Simulation summary

formula, symmetry, case, functional, remark, work function Φ [eV], experiment
Cu, -, "slab model of the (111) surface, ~10 Å thick", LDA, -, 5.09, -
Bi2Ca(001) slab, Cmcm, t_film = 11.3 Å, r2SCAN+rVV10, -, 3.96, -
FeLiO2(11-20) slab, R-3m, t_film = 5.6 Å, r2SCAN, doubtful, 4.29, -
Ni2In3, -, "(0001) film, about 10 Å thick", PBEsol, -, 4.17, -
MnP-type IrSi(001) slab, Pnma, t_film = 9.5 Å, PBE, -, 4.75, IrSi (Pnma): work function = 5.08 eV (photoemission in UHV)
CoCuNi(110) slab, I4mm, t_film = 8.8 Å, PBEsol, -, 4.59, -
potarite (HgPd), -, "(110) slab, t_film = 10.6 Å", LDA, -, 4.84, -
CoNi4Si10(001) slab, C2/m, t_film = 8.1 Å, vdW-DF2, -, 4.94, -
ordered TiSi0.5Ge0.5(100) slab, C2/m, t_film = 6.5 Å, r2SCAN, -, 3.62, -
ordered Hf0.5Zr0.5N(100) slab, Pmmn, t_film = 9.4 Å, PBE, -, 3.82, -
LaMnSi2, Cmcm, "(001) surface, 8.1 Å film", RPBE, -, 3.17, -
L10 CoNi(110) slab, P4/mmm, t_film = 6.9 Å, r2SCAN, -, 4.61, -
CaF2-type NiSi2(110) slab, -, t_film = 3.8 Å, r2SCAN, -, 4.52, NiSi2 (Fm-3m): work function = 5.03 eV
Ge4Si2Ta3(001) slab, C2, t_film = 20.0 Å, MS2, -, 4.36, -
MnP-type PdSi(001) slab, Pnma, t_film = 6.1 Å, PBE, -, 4.48, -
Pd5PtSi3(010) slab, Amm2, t_film = 22.2 Å, r2SCAN, -, 4.68, -
rock-salt LuS, Fm-3m, "(001) surface, 15.9 Å film", PBEsol, -, 2.56, -
NSr2(11-20) slab, R-3m, t_film = 5.7 Å, PBEsol, -, 2.31, -
GeSiW(110) slab, I4mm, t_film = 6.9 Å, PBEsol, -, 4.40, -
CuP2, P21/c, "(001) surface, 3.4 Å film", PBE, -, 5.27, -
SSbScTe2, R3m, "free-standing 2D crystal, N = 3 layers", optB88-vdW, doubtful, 3.36, -
rock-salt HfN, Fm-3m, "(001) surface, 11.3 Å film", PBEsol, -, 2.37, HfN (Fm-3m): work function = 3.7 eV
hcp Mg(10-10) slab, P63/mmc, t_film = 11.0 Å, PBEsol, -, 3.66, Mg (P63/mmc): work function = 3.67 eV (photoelectric)
AlCuNi2(110) slab, Pmm2, t_film = 4.2 Å, PBE, -, 4.78, -
B19 TiAu, Pmma, "(110) surface, 7.3 Å film", r2SCAN, doubtful, 4.05, -
BNi2(101) slab, I4/mcm, t_film = 6.4 Å, r2SCAN, -, 4.89, -
TiVTe4, P2/m, "sheet, 1 layer", LDA, -, 4.88, -
COZr2(110) slab, P4/mmm, t_film = 9.2 Å, PBEsol, -, 2.78, -
NbO4V(010) slab, P21/c, t_film = 7.1 Å, r2SCAN+D3(BJ), -, 5.52, -
AlGaO3, R3m, "free-standing 2D crystal, N = 2 layers", r2SCAN+rVV10, doubtful, 4.19, -
AlNi(10-10) slab, R-3m, t_film = 7.0 Å, LDA, -, 4.55, "AlNi (Pm-3m): work function = 4.8 eV (single crystal, (110) face)"
half-Heusler GePtTi(110) slab, F-43m, t_film = 6.3 Å, LDA, -, 4.58, -